Simulation summary

Compound, Space group, Case, Method, Volume [Å³ per atom], experiment
YSc2N3, P-3m1, -, PBE, 12.5, -
FeRuCo3Ni3, P-4m2, superlattice with a 1 + 1 repeat, PET-OMat-S (machine-learned potential), 11.4, -
BAlSbAs, Pc, superlattice with a 2 + 2 repeat, PBEsol, 20.4, -
BaAgBi, P6_3/mmc, -, PBE, 34.3, volume = 32.39 Å³/atom (diffraction)